compound & symmetry & functional & volume per atom [Å³ per atom] & expt. \\
\hline
Na2NiC2 & P-3m1 & DFT-r2SCAN & 17 & - \\
B₂SeS₂ & P2₁/m & r²SCAN+rVV10 & 22 & - \\
Li₄Ni₃GaGe₂ & R3m & DFT-r2SCAN & 12 & - \\
RbHoSe₂ & R3̄m & r²SCAN+rVV10 & 30 & volume 29.92 Å³/atom (273 K, diffraction) \\
K₂Si₂O₅ & Cccm & DFT-r2SCAN & 17 & K2Si2O5 (Cc): volume 15.15 Å³/atom (150 K, diffraction) \\
LiZnN & F4̄3m & r²SCAN+rVV10 & 10 & volume 9.67 Å³/atom (diffraction) \\
CsNaCuSb & Pbcm & DFT-r2SCAN & 32 & - \\
UGeAs & P4/nmm & DFT-r2SCAN & 22 & - \\
BaTc2As2 & I4/mmm & r²SCAN+rVV10 & 22 & - \\
rutile MgF₂ & P4₂/mnm & DFT-PBE & 11 & volume 10.88 Å³/atom (diffraction) \\
Li₂AuBr₃ & C222 & DFT-HSE06 & 28 & - \\
CuCl & Cmme & r²SCAN+rVV10 & 21 & CuCl (P63mc): volume 21.25 Å³/atom (diffraction) \\
K₂NaGaAs₂ & Ibam & DFT-r2SCAN & 27 & volume 27.31 Å³/atom (diffraction) \\
Ba₂MnTcO₆ & R3̄m & r²SCAN+U & 13 & - \\
TiBr₂ & P3̄m1 & r²SCAN+rVV10 & 26 & - \\
ThFe₃Al₂ & P6/mmm & DFT-r2SCAN & 16 & - \\